DFT results

Within PET-MAD-S 1.6 (machine-learned potential), BaBe2F8Na2 (R-3m, no. 166) is found to have a cell volume per atom of 12 Å³ per atom.
Within GGA-PBEsol, Nb7Ni (I4/mmm) is found to have a cell volume per atom of 17 Å³ per atom.
AlH5Na2 (P4/mmm, no. 123) (+2.4% isotropic strain within the (110) plane) was studied in r²SCAN+rVV10, where its cell volume per atom equals 12 Å³ per atom.
Within HISS, Al3Mo2 (I4/mmm, no. 139) is found to have a cell volume per atom of 15 Å³ per atom.
Within HISS+SOC, Cu4NiPt2Rh (I4/mmm, no. 139) (-1% isotropic strain within the (001) plane) is found to have a cell volume per atom of 13 Å³ per atom.
Within MACE-MPA-0 (machine-learned potential), GaBiS4 (Cmmm) is found to have a cell volume per atom of 23 Å³ per atom.
Within r²SCAN, LiCu4S4 (P-3m1) is found to have a cell volume per atom of 16 Å³ per atom.
O6SbYZr (P-31m, no. 162) was studied in GGA-PBEsol, where its cell volume per atom equals 13 Å³ per atom.
NiLi8 (I4/mmm) was studied in BEEF-vdW, where its cell volume per atom equals 17 Å³ per atom.
Cu4Hg5Mn (P4/mmm, no. 123) (-2.4% isotropic strain within the (001) plane) was studied in MACE-MPA-0 (machine-learned potential), where its cell volume per atom equals 17 Å³ per atom.
Within MACE-MPA-0 (machine-learned potential), Zn3SnCd6S2Te8 (P1) is found to have a cell volume per atom of 33 Å³ per atom.
Ga4AlBAs6 (P3m1) (-2% biaxial strain in the (11-20) plane) was studied in GGA-PBEsol, where its cell volume per atom equals 21 Å³ per atom.
Ta2Nb2Ru5Co (C2/m) was studied in r²SCAN, where its cell volume per atom equals 15 Å³ per atom.
Within OFR2, Mg3Se2Te (P3m1, no. 156) is found to have a cell volume per atom of 28 Å³ per atom.
BeGe2HgP4 (I-4, no. 82) was studied in GGA-PBEsol, where its cell volume per atom equals 20 Å³ per atom.
ordered Zn0.75Hg0.25Se (Pmm2, no. 25) (Pmm2-type ordering) was studied in SevenNet-0 (machine-learned potential), where its cell volume per atom equals 25 Å³ per atom.
Within r²SCAN, ordered In0.4Ga0.6P0.8Sb0.2 (Cm, no. 8) (+2.4% uniaxial strain parallel to [010]) is found to have a cell volume per atom of 24 Å³ per atom.
When C6H8N2O2 (P21/c) is measured, the volume is 9.13 Å³/atom (100 K, diffraction). C6H8N2O2 (P21/c, no. 14) was studied in r²SCAN+D3(BJ)-ATM, where its cell volume per atom equals 9 Å³ per atom.
Ag2Au6InSb (C2) was studied in r²SCAN, where its cell volume per atom equals 19 Å³ per atom.
Within GGA-PBEsol, FeCuS3 (R-3) is found to have a cell volume per atom of 15 Å³ per atom.
Within r²SCAN, Al4Co5Mo2Ni (I4/mmm, no. 139) is found to have a cell volume per atom of 12 Å³ per atom.
Within r²SCAN+SOC, Ga3HfZn3 (R-3m, no. 166) (-1% isotropic strain within the (0001) plane) is found to have a cell volume per atom of 17 Å³ per atom.
When ZnFe2O4 (Fd-3m) is measured, the volume is 10.74 Å³/atom (diffraction). ZnFe2O4 (ZFO) (Imma, no. 74) was studied in SevenNet-l3i5 (machine-learned potential), where its cell volume per atom equals 11 Å³ per atom.
Within WC, PdAu5Cu4 (Cmmm) is found to have a cell volume per atom of 15 Å³ per atom.